LDA predicts that BiSbO4 (bismuth antimonate) (Cmmm) (biaxially strained by +0.8% in the (001) plane) has an effective mass of electrons of 0.36 m₀.

PBEsol gives HfTi2C3 (C2/m) (+2% [100] uniaxial strain, lateral dimensions fixed) a calculated bandgap energy of 0.00 eV.

vdW-DF predicts that Cu2Pt (R32) has an electronic density of states near the Fermi level (within about 0.2 eV) of 0.492 states/eV per atom.

mBJ gives Cd2Zn2S3Se (P3m1) (+1% uniaxial strain along [0001]) a calculated bandgap energy of 2.57 eV.

mBJ predicts that MgZnTe2 (P3m1) has a calculated bandgap energy of 2.48 eV.

LAK gives Pb3ZrTi2O9 (P4mm) a calculated bandgap energy of 2.25 eV.

PBEsol predicts that otavite (cadmium(II) carbonate) (R-3c) (biaxially strained by -1.5% in the (10-10) plane) has a hole effective mass (harmonic mean over directions) of 1.614 m₀.

Measurements on ZrO2 (tetragonal, P42/nmc) find a smallest direct gap of 5.87 eV (film, nanostructure, 5 nm layers in Al2O3 nanolaminate, Al2O3 absorption subtracted, optical transmission and reflection). HSE06 predicts that tetragonal zirconium(IV) oxide has a calculated E_g (direct) of 5.813 eV.

MACE-MPA-0 (machine-learned potential) gives SnSSe (C2) (C2 site ordering) a formation energy from the elements of -0.32 eV atom⁻¹.

Experiment gives BaTiO3 (Amm2) at ambient pressure a volume of 12.87 Å³/atom (diffraction). MACE-MPA-0 (machine-learned potential) gives orthorhombic perovskite barium metatitanate (under 10 GPa) an average volume per atom of 12.5 Å³ per atom.

PBE gives ordered Sn0.25Ge0.25Si0.5O2 (C2) (+2% [100] uniaxial strain, lateral dimensions fixed) a ⟨d_NN⟩ of 1.683 Å, a minimum first-shell coordination distance d_min of O of 1.646 Å and a longest O bond length in the first coordination shell of 1.771 Å.

HSE06@PBE gives a 2D slab of PtSSe (+1.2% in-plane biaxial strain) a calculated bandgap energy of 2.17 eV.

PBE predicts that Ni2InSb (P2_1) has an a-axis lattice constant of 5.157 Å, a unit-cell parameter b of 5.069 Å, a cell parameter along the c axis of 5.304 Å, a density ρ of 8.546 g/cm3, a ⟨d_NN⟩ of 2.600 Å and an interaxial angle β in the conventional cell of 97.13 deg.

r2SCAN gives NbW2MoSi8 (Cmmm) (biaxially strained by -3% in the (100) plane) an a-axis lattice constant of 4.607 Å, a unit-cell parameter b of 7.660 Å, a cell parameter along the c axis of 8.845 Å, a density ρ of 8.312 g/cm3, a ⟨d_NN⟩ of 2.543 Å and a minimum first-shell coordination distance d_min of Si of 2.537 Å.

PBEsol gives Ni2SbBr (P-6m2) (under 10 GPa) an average volume per atom of 15.7 Å³ per atom.

PET-MAD-S 1.6 (machine-learned potential) gives Mg2Hg4S3Te3 (P3m1) an average volume per atom of 29.5 Å³ per atom.

In experiments on HfAl3 (I4/mmm), the formation enthalpy is -0.384 eV per atom (give or take 0.021, at 300 K, by direct drop calorimetry). PBEsol predicts that D023 hafnium trialuminide (remark: doubtful: it includes the strain energy of another functional's geometry) has a formation energy from the elements of -0.41 eV atom⁻¹.

HSE06 predicts that CdSnO2 (P4mm) has a calculated E_g (direct) of 1.605 eV.

PET-OMat-S (machine-learned potential) gives B2 NiMn (Pm-3m) a stiffness matrix element C44 of 98.51 GPa.

PBE+D3(BJ) gives ordered Sb2S1.5Te1.5 (P2/m) a G_H of 22.84 GPa and a Young's modulus E in the Hill approximation of 56.71 GPa.

r2SCAN gives WSn3STe7 (Pm) (with the lattice vectors of WMo3STe7) an electronic density of states near the Fermi level (within about 0.4 eV) of 0.455 states/eV per atom.

PET-MAD-S 1.6 (machine-learned potential) gives ordered In0.5Ga0.5P (P3m1) (biaxially strained by -2.4% in the (0001) plane) a strain energy E_s of 13.71 meV atom⁻¹ and an avg. in-plane stress (+ = tension) of -4.133 GPa.

r2SCAN gives ZnCdSn2O6 (R3) (remark: doubtful: it includes the strain energy of another functional's geometry) a formation energy from the elements of -1.70 eV atom⁻¹.

PBEsol predicts that double perovskite LiBa2ReO6 (Fm-3m) has a formation energy from the elements of -2.46 eV atom⁻¹.

PBEsol gives Pt2Ni2SiGe3 (Pm) an average volume per atom of 14.7 Å³ per atom.

MACE-MPA-0 (machine-learned potential) gives NaLaHf2O6 (P4/mmm) a formation energy from the elements of -3.42 eV atom⁻¹.

WC gives a 2D slab of ordered In0.5Ga0.5S (-1% in-plane biaxial strain) (remark: doubtful) a hole effective mass (harmonic mean over directions) of 3.724 m₀.

PBE+D3 gives a 2D slab of GaSe (gallium monoselenide) an ionization potential (IP) of 5.76 eV.

TPSS gives ordered PtGe0.25Si0.75 (R3m) an electronic density of states near the Fermi level (within about 0.2 eV) of 0.220 states/eV per atom.

In experiments on GaP (F-43m), the smallest direct gap is 2.78 eV (zincblende, 300 K). HSE06@PBE predicts that cubic gallium monophosphide has a calculated E_g (direct) of 2.772 eV.

PBEsol predicts that ordered Si0.5Ge0.5 (R-3m) (biaxially strained by +1% in the (0001) plane) has a lowest ω_opt(Γ) (< 0 if imaginary) of 73.07 cm⁻¹.

PBE predicts that GaAlAsSb (Pmm2) (-3% biaxial strain in the (001) plane, other dimensions held) has a ⟨d_NN⟩ of 2.506 Å, a minimum first-shell coordination distance d_min of Al of 2.469 Å and a longest Al bond length in the first coordination shell of 2.612 Å.